Benchmark for Na2MgAlF7 (Imma)

Volume
- calculated, DFT-r2SCAN: 11.63 Å³/atom
- calculated, r²SCAN+rVV10: 11.48 Å³/atom
- calculated, the RPA on the volume (on PBEsol's orbitals): 11.79 Å³/atom
- experiment: 11.64 Å³/atom (diffraction)
- experiment: 11.67 Å³/atom (133 K, diffraction)

Density
- calculated, DFT-r2SCAN: 2.99 g/cm³
- calculated, r²SCAN+rVV10: 3.03 g/cm³
- experiment: 2.97 g/cm³ (weberite, calculated from X-ray cell)